Simulation summary

FeB-type TiB(001) slab, film thickness 4.5 Å
functional: PBEsol
surface formation energy: 3.3 J/m^2

Ta2VCo6Ni3 (R3m)
functional: PBEsol
theoretical bandgap: 0.0 eV

Ga2BAl3N6 (P31m)
functional: PBE
hole eff. mass (directional harmonic avg.): 0.580 mₑ
mixing energy relative to GaAlN2 and BAlN2 in the P3m1 structure: -40.71 meV atom⁻¹

tetragonal MgAs2O6 (P42/mnm)
functional: MACE-MPA-0 (machine-learned potential)
atomic volume: 10 Å³ per atom

tetragonal Al4P3As (I-42m), Ge dopant on an As site, doped at 1 in 4, biaxially strained by -0.5% in the (001) plane
functional: PBEsol
lattice parameter a: 5.495 Å
unit-cell parameter c: 11.17 Å
mean dopant-site bond length (CN = 4): 2.468 Å
volume change per atom: 0.707 %

cubic Ta3Ti (Fm-3m), neutral H at an interstitial site, periodic cell with 32 atoms
functional: PBE
remark: doubtful: the result may have an error that comes from the set-up or the analysis
DOS within ~0.4 eV of E_F: 1.502 states/eV per atom

Al(001) slab, film thickness 6.0 Å
functional: LDA
remark: doubtful
DOS within ~0.2 eV of E_F: 0.372 states/eV per atom

4Ha-NbSe2
functional: MS2
remark: doubtful
DOS within ~0.4 eV of E_F: 0.692 states/eV per atom

YGaO3 (R3c)
functional: PBEsol
volumetric mass density: 6.109 g/cc
mean nearest-neighbour (NN) spacing: 2.002 Å
lattice parameter a: 5.399 Å
unit-cell parameter c: 13.35 Å
average distance from Y to its 6 nearest neighbors: 2.304 Å
average distance from Ga to its 6 nearest neighbors: 1.993 Å

trigonal InGaNSb(11-20) slab (P3m1), film thickness 3.9 Å
functional: RPBE+D3
theoretical minimum direct energy gap: 1.455 eV

wurtzite GaP
functional: GW (G₀W₀@PBEsol)
theoretical bandgap: 2.0 eV
lab value: GaP (P63mc): band gap 2.19 eV (nanostructure, film, 10 K, photoluminescence excitation)

NiSe (R3m), neutral Se vacancy, 30-atom cell
functional: LAK
DOS within ~0.4 eV of E_F: 0.530 states/eV per atom